MACE-MPA-0 (machine-learned potential) gives Ta2TiAl9 (Fmmm) (remark: without LO-TO splitting) a top zone-centre optical mode of 373 1/cm.
vdW-DF-cx predicts that W3S8O (Cmmm, No. 65) (remark: without LO-TO splitting) has a top zone-centre optical mode of 543 1/cm.
DFT-PBEsol predicts that Nb5Mo3 (P4/mmm) (+2% biaxial strain in the (100) plane, other dimensions held) (remark: without LO-TO splitting) has a top zone-centre optical mode of 237 1/cm.
SevenNet-l3i5 (machine-learned potential) predicts that Cr2Rh (Fd-3m, No. 227) (remark: without LO-TO splitting) has a top zone-centre optical mode of 424 1/cm.
DFT-PBEsol predicts that Fr2TlInBr6 (Fm-3m, No. 225) (remark: without LO-TO splitting) has a top zone-centre optical mode of 167 1/cm.
SOGGA gives selenium dioxide (SeO2) (Fdd2, No. 43) (remark: without LO-TO splitting) a top zone-centre optical mode of 805 1/cm.
PBEsol+D3(BJ) gives Cu2GeS2Te (Imm2, No. 44) (+2% uniaxial deformation along [010]) (remark: without LO-TO splitting) a top zone-centre optical mode of 373 1/cm.
optPBE-vdW predicts that SO3 (P21/c) (remark: without LO-TO splitting) has a top zone-centre optical mode of 1405 1/cm.
DFT-PBEsol predicts that IrNi2ZnB (P4/mmm) (remark: without LO-TO splitting) has a top zone-centre optical mode of 719 1/cm.
MACE-MPA-0 (machine-learned potential) gives ordered LaSb0.2P0.8 (Immm, No. 71) (remark: without LO-TO splitting) a top zone-centre optical mode of 249 1/cm.
DFT-PBEsol predicts that AuInSTe (I212121) (remark: without LO-TO splitting) has a top zone-centre optical mode of 274 1/cm.
Measurements on N2 (Pa-3) find a highest zone-centre phonon of 2328 cm⁻¹ (Raman). BEEF-vdW gives nitrogen (N) (P-1, No. 2) (remark: without LO-TO splitting) a top zone-centre optical mode of 2429 1/cm.
vdW-DF-cx predicts that LaHBrI (R3m, No. 160) (remark: without LO-TO splitting) has a top zone-centre optical mode of 994 1/cm.
MACE-MPA-0 (machine-learned potential) gives PdAu2InSb (P3m1, No. 156) (lattice parameters set to PdNi2InSb values) (remark: without LO-TO splitting) a top zone-centre optical mode of 250 1/cm.
DFT-HSE06 gives Zr4CdGa (I422, No. 97) (remark: without LO-TO splitting) a top zone-centre optical mode of 267 1/cm.
PET-MAD-S 1.6 (machine-learned potential) predicts that Ag5Mg (R32) (remark: without LO-TO splitting) has a top zone-centre optical mode of 208 1/cm.
DFT-r2SCAN predicts that Cu2SiS3 (Cmc21, No. 36) (remark: without LO-TO splitting) has a top zone-centre optical mode of 554 1/cm.
DFT-PBEsol predicts that NiAg5 (Cmmm, No. 65) ((001) in-plane biaxial strain of -0.75%) (remark: without LO-TO splitting) has a top zone-centre optical mode of 194 1/cm.
DFT-PBEsol predicts that Sc6SbAs3Se2 (C2, No. 5) (remark: without LO-TO splitting) has a top zone-centre optical mode of 276 1/cm.
DFT-PBEsol gives Ca2SeH2 (I4/mmm, No. 139) (lattice parameters set to Sr2SeH2 values) (remark: without LO-TO splitting) a top zone-centre optical mode of 869 1/cm.
rVV10 gives GaCl (Cmcm) (-0.8% uniaxial strain along [001]) (remark: without LO-TO splitting) a top zone-centre optical mode of 303 1/cm.
DFT-HSE06 predicts that YHfN2 (R-3m, No. 166) (remark: without LO-TO splitting) has a top zone-centre optical mode of 568 1/cm.
SevenNet-0 (machine-learned potential) predicts that CaInAsO (P63mc) (remark: without LO-TO splitting) has a top zone-centre optical mode of 414 1/cm.
DFT-r2SCAN gives GaAl2As3 (I-4m2) (+2.4% biaxial strain in the (110) plane) (remark: without LO-TO splitting) a top zone-centre optical mode of 386 1/cm.
PET-OMat-S (machine-learned potential) gives FeRh4Ge3 (P4/mmm) (remark: without LO-TO splitting) a top zone-centre optical mode of 219 1/cm.
PET-OMat-S (machine-learned potential) gives manganese aluminum boride MAB phase (+2% uniaxial deformation along [100]) (remark: without LO-TO splitting) a top zone-centre optical mode of 867 1/cm.
DFT-PBEsol predicts that Ga2Al2As3Bi (R3m, No. 160) (remark: without LO-TO splitting) has a top zone-centre optical mode of 347 1/cm.
PET-MAD-S 1.6 (machine-learned potential) predicts that Nb2Ge (P4/nmm) (remark: without LO-TO splitting) has a top zone-centre optical mode of 292 1/cm.
DFT-PBEsol predicts that ordered AlP0.5As0.5 (R-3m, No. 166) ((0001) in-plane biaxial strain of +2.4%) (remark: without LO-TO splitting) has a top zone-centre optical mode of 338 1/cm.
DFT-r2SCAN predicts that BaRuAs (P4/nmm, No. 129) ((001) in-plane biaxial strain of -1%) (remark: without LO-TO splitting) has a top zone-centre optical mode of 271 1/cm.
DFT-r2SCAN predicts that Rb3CrO3F3 (R3, No. 146) (remark: without LO-TO splitting) has a top zone-centre optical mode of 912 1/cm.
DFT-PBEsol predicts that strontium disilicide (SrSi2) (R-3m, No. 166) (remark: without LO-TO splitting) has a top zone-centre optical mode of 434 1/cm.